1T-VTe2 (P-3m1), +3% uniaxial strain along [0001] by PBE+rVV10L => theoretical band gap 0.00 eV
Sb (Pm-3m, cubic) by LDA+SOC (remark: doubtful) => density of states within about 0.2 eV of the Fermi level 0.485 states/eV per atom, mean Fermi velocity 15.61 10⁵ m/s
TaW2 (Fmmm, orthorhombic), +0.75% biaxial strain in the (001) plane by EAM (force field) => volume 16.6 Å³/atom
cubic SrZrO3 (Pm-3m) by CHGNet 0.3.0 (machine-learned potential) => volume 14.8 Å³/atom; vs expt.: SrZrO3 (Pnma): volume = 13.79 Å³/atom (diffraction)
FeB-type HfSi by r²SCAN => density of states within about 0.4 eV of the Fermi level 0.244 states/eV per atom
O6Pb2SnTa (P4/mmm, tetragonal) by GGA-PBEsol => energy of formation -1.80 eV/atom
Ba3HfZr2O9 (P4/mmm) by GGA-PBEsol (remark: doubtful) => hole mass (harmonic mean over directions) 1.122 m_e
C5Si4Sn (R3m, rhombohedral), -1.6% uniaxial strain along [0001] by GFN1-xTB (tight binding) => mean electron mass 0.62 m_e
MoO6Te (P4/mbm, tetragonal) by GGA-PBEsol => energy of formation -1.42 eV/atom
delafossite CuO2Rh (R-3m, rhombohedral), -1.6% uniaxial strain along [1-100] by PET-OMAD-S (machine-learned potential) => volume 11.4 Å³/atom; vs expt.: unstrained CuO2Rh (R-3m): volume = 11.71 Å³/atom (diffraction)
Cd3S2Te (P3m1, trigonal), -2% biaxial strain in the (0001) plane by LDA => lowest optical phonon at the zone centre (negative if imaginary) 28.05 cm⁻¹
NbAs2 (C2/m), started as C2 by GGA-PBEsol (remark: doubtful: it includes the strain energy of another functional's geometry) => energy relative to the C2/m structure 0.09 meV/atom